First-principles data

At the r2SCAN level, intermetallic MgYAg (P-62m) shows a ρ of 5.221 g cm⁻³, a mean NN distance of 2.930 Å, a unit-cell edge length a of 7.759 Å, a c-axis length of 4.046 Å and a mean Y–neighbor distance (11 nearest neighbors) of 3.276 Å. Experimentally, MgYAg (P-62m) has a = 7.661, c = 4.138 Å (diffraction).
At the r2SCAN level, S substituting for Te in Y6RhTe2 (P31m) (1 in 6) shows a unit-cell edge length a of 8.309 Å, a c-axis length of 3.989 Å, a doped-site bond distance d_avg, averaged over the 9 nearest neighbours of 3.148 Å and a relative change in volume per atom of -1.933 %.
According to LDA, a neutral vacant Ir site (Va_Ir) in intermetallic Ru6IrAg (P4/mmm) (32-atom cell, μi = μi(pure element)) (remark: doubtful: it includes the strain energy of another functional's geometry) has an energy of formation of 4.34 eV.
According to HSE06, Sn2Zr3Se8 (tin zirconium selenide) (C2/m) has a calculated minimum direct band gap of 1.466 eV.
At the HISS level, a neutral vacant Al site (Va_Al) (site 1 of 2) in Al3B2As5 (I-4m2) (cell size N_atoms = 50) (remark: doubtful) shows a calculated largest gap near EF of 0.403 eV.
At the LDA level, a neutral vacant Sr site (Va_Sr) in SrPdSb (strontium palladium antimonide) (I41md) (cell size N_atoms = 30) shows a DOS within ~0.4 eV of EF of 0.528 states/eV per atom.
According to LDA, C replacing N (C_N) (site 1 of 3) in N5S5Cl (C2/c) (site fraction 1/20) has a total spin moment per cell of 0.993 Bohr magnetons and a maximum spin magnetic moment on a single atom of 0.147 Bohr magnetons.
According to HSE06, Zr6VNiO2 (zirconium vanadium nickel oxide) (Amm2) has a maximum spin magnetic moment on a single atom of 2.143 Bohr magnetons.
According to GFN1-xTB (tight binding), intermetallic Ag6Cu (Fmmm) has a V/N of 18.1 Å³/atom.
At the PBEsol level, a slab model of the (100) surface of intermetallic LaZnGa3 (~9 Å thick, outermost Ga replaced by In) shows a mean NN distance of 2.697 Å, a z_max − z_min of the atomic positions of 7.478 Å and a nearest-neighbor distance between a substituted site and the rest of the film of 2.653 Å.
According to r2SCAN, Pb replacing Ga (Pb_Ga) in intermetallic Ta2Fe3Ga (P63/mmc) (site fraction 1/6) has a unit-cell edge length a of 4.866 Å, a c-axis length of 8.110 Å, a doped-site bond distance d_avg, averaged over the 6 nearest neighbours of 2.587 Å and a relative change in volume per atom of 2.204 %.
According to LDA, spinel trisilicon tetranitride has an electron effective mass of 0.38 m₀. When Si3N4 (amorphous) is measured, the electron mass is 0.5 m_e (film, approximate value).
At the MEAM (force field) level, intermetallic MnFeCo5 (P2/m) shows a G_VRH of 73.18 GPa, a Hill Young's modulus EH of 194.1 GPa, a frequency of the highest optical mode at Γ in the computed cell of 267.3 cm⁻¹, an enthalpy of mixing ΔH_mix from the R-3m end members Mn2Co5 and Fe2Co5 of -6.184 meV/atom, a Hill-averaged Poisson ratio of 0.326 and a vL (polycrystal) of 5.774 km/s.
At the LDA level, PtAu2Zn (P4mm) shows an elastic stiffness constant C33 of 216.8 GPa, an elastic stiffness constant C44 of 71.23 GPa and a Hill-averaged Poisson ratio of 0.399.
According to TASK, the (11-20) surface of ZnSn2Bi (R3m) (8.7 Å film) (remark: doubtful) has a DOS within ~0.2 eV of EF of 0.378 states/eV per atom.
At the PBEsol level, CuGaBr4 (copper gallium bromide) (C2) shows a V/N of 28.9 Å³/atom.
According to HSE06, a (11-20)-oriented surface of Rb3K2AgSb2 (rubidium potassium silver antimonide) (R-3m) (thickness t = 9.1 Å) has a calculated minimum direct band gap of 0.447 eV.
At the PBEsol level, a slab model of the (110) surface of intermetallic Ta5Nb4Pt (approximately 9 Å thick, {110} in cubic notation, with hafnium replacing the outermost niobium) shows a work function Φ of 4.53 eV.
At the EAM (force field) level, intermetallic Fe5CoNi2 (P1) (near configuration) shows a defect pairing energy (negative when pairing is favourable) of -0.006 eV.
According to optB86b-vdW, ZnGa4As4S (R3m) has an electron effective mass of 0.04 m₀.
At the r2SCAN+rVV10 level, neutral antisite Au on the Mg sublattice (Au_Mg) in intermetallic MgAuIn (P-62m) (27-atom cell, μi = μi(pure element)) (remark: doubtful: it includes the strain energy of another functional's geometry) shows an energy of formation of 0.79 eV.
According to HSE06, intermetallic TiCoNiZn (110) (F-43m) (thickness t = 4.1 Å) has a calculated energy band gap of 0.00 eV.
At the rev-vdW-DF2 level, ScBN2 (C2/m) shows a DOS within ~0.2 eV of EF of 0.106 states/eV per atom.
At the PBEsol level, NaLiInGaS4 (I-4) (remark: doubtful) shows a c-axis length of 10.49 Å.
At the r2SCAN level, a neutral Al vacancy in Sr3ZrAl2O9 (P-3m1) (45-atom cell) shows a mean outward relaxation of the nearest neighbours around the defect of 0.159 Å and a maximum atomic displacement in the host lattice of 0.298 Å.
According to HSE06, a two-dimensional structure of HfSnSe4 (hafnium tin selenide) has an E_vac − E_VBM of 6.44 eV.
According to MS1, a (11-20)-oriented surface of TiMo3Ga2C2 (titanium molybdenum gallium carbide) (P3m1) (thickness t = 7.6 Å) (remark: doubtful: it includes the strain energy of another functional's geometry) has an E_surf of 2.40 J/m2.
According to SOGGA, Mo replacing Cu (Mo_Cu) (2-fold site) in paramelaconite (Cu4O3) (site fraction 1/16) (remark: doubtful: the cells may be in different spin or electronic states, so their differences needn't come from the stated change) has a spin polarization around the Fermi energy of 9.24 % and a total spin moment per cell of 3.277 Bohr magnetons.
At the r2SCAN level, Te replacing Si (Te_Si) in 3C-carborundum (site fraction 1/16) shows a unit-cell edge length a of 4.395 Å, a doped-site bond distance d_avg, averaged over the 4 nearest neighbours of 2.088 Å and a relative change in volume per atom of 2.718 %.
According to HSE06, intermetallic TaNbCo (Fmmm) has a DOS within ~0.2 eV of EF of 0.612 states/eV per atom.
At the r2SCAN level, Ga replacing Au (Ga_Au) (next to 10 Au and 2 Sc) in intermetallic ScAu5 (P-62m) (site fraction 1/30) shows a DOS within ~0.4 eV of EF of 0.466 states/eV per atom.
At the HISS level, Ti3B3N (Cmcm) shows a calculated energy band gap of 0.00 eV.